## triclinic C18H14O2S2 [P-1, No. 2], pressure: 4 GPa
r2SCAN+D3(BJ) results
unit cell dimension a: 3.504 Å
lattice constant b: 9.472 Å
c-axis lattice parameter: 9.947 Å
density: 1.757 g cm⁻³
average nearest-neighbour interatomic distance: 1.162 Å
shortest S–neighbor distance in the first coordination shell: 1.715 Å

## Cu2CoSe3 [Pmmn]
GGA-PBEsol results
volume: 16.9 Å^3/atom

## orthorhombic Zr3Rh2PdAlIn2 [Amm2, No. 38]
r2SCAN meta-GGA results
first-shell Al bond distance (max.): 3.117 Å

## orthorhombic ordered Cs0.5Rb0.5Cu2As [Pmm2, No. 25]
HSE06 hybrid DFT results
computed bandgap: 0.00 eV

## Rb2Al2BiAsH2 [Pm], -2.4% uniaxial strain along [010], other dimensions held
r2SCAN meta-GGA results
remark: doubtful
hole effective mass m_h* harmonically averaged over directions: 0.265 m_e

## orthorhombic ordered ZrS1.5Se0.5 [Fmm2, No. 42]
r2SCAN+D3(BJ) results
volume: 18.7 Å^3/atom

## monoclinic C2CuN2Se2 [C2/m, No. 12]
r2SCAN+D3(BJ)-ATM results
net spin moment: 0.11 μ_B/atom

## hexagonal CaAlGe [P-6m2, No. 187], fixed BaAlGe cell
r2SCAN meta-GGA results
lowest zone-center optical phonon frequency (negative if imaginary): -77.49 1/cm

## triclinic C4H5BrN2O [P-1, No. 2]
rVV10 results
lowest zone-center optical phonon frequency (negative if imaginary): 35.45 1/cm

## beta-berlinite (aluminum orthophosphate)
G0W0+BSE results
binding energy of the lowest Q = 0 exciton: 1.372 eV
refractive index at 589 nm including excitonic effects: 1.499
expt.: AlPO4 (berlinite, P3121): refractive index = 1.524 (mean of ordinary and extraordinary indices, wavelength not clearly stated)

## Sn4PbMgSe6 [C2/m]
MACE-MPA-0 (machine-learned potential) results
bulk modulus K: 39 GPa

## monoclinic C6N6O3 [P21/c, No. 14], pressure: 2 GPa
rVV10 results
remark: without LO-TO splitting
highest phonon wavenumber at q = 0 (without LO–TO splitting): 2259 1/cm

## Ta2CuCS2 [P3m1]
HSE06 hybrid DFT results
volume: 14.6 Å^3/atom

## C16H6S6 [C2/c], at 1.5 GPa
HSE06+D3(BJ) results
electron effective mass m*: 2.38 m_e

## monoclinic AlMo [C2/m, No. 12]
vdW-DF results
electronic density of states near the Fermi level (within about 0.2 eV): 0.658 states/eV per atom

## tetragonal CaAgSn2 [P4/nmm, No. 129], fixed CaAgBi2 cell
PET-MAD-S 1.6 (machine-learned potential) results
C44: 7.82 GPa
Hill-averaged Poisson ratio: 0.345
longitudinal sound velocity v_l (polycrystalline): 2.744 km s⁻¹
polycrystalline transverse sound velocity: 1.336 km s⁻¹
θ_D^el: 148.8 K

## BeHg2ZnTe4 [R3m]
r2SCAN meta-GGA results
hole effective mass m_h* harmonically averaged over directions: 0.140 m_e

## half-Heusler TiPtGe, uniaxial [110] strain of +0.75%
DD-RSH-CAM results
computed smallest direct gap: 2.403 eV

## Au3Pd7 [C2/m]
r2SCAN meta-GGA results
volume: 15.7 Å^3/atom

## RbAlAsH [P63mc], on the lattice of RbAlPH
HSEsol results
electron effective mass m*: 0.42 m_e

## monoclinic ZnCu2SiTe3S [Pc, No. 7]
PBEsol+D3(BJ) results
ΔH_f: -0.18 eV/atom

## triclinic C8H7IO2Ru [P-1, No. 2]
DD-RSH-CAM+SOC results
computed bandgap: 5.10 eV

## orthorhombic silver aluminum disulfide (AgAlS2) [Pna21, No. 33], uniaxial [001] strain of +3%
HSE06 hybrid DFT results
volume: 21.7 Å^3/atom
expt.: unstrained AgAlS2 (P3m1): volume = 18.14 Å³/atom (diffraction)

## tetragonal CrPd5P [P4/mmm, No. 123]
GGA-PBEsol results
volume: 14.5 Å^3/atom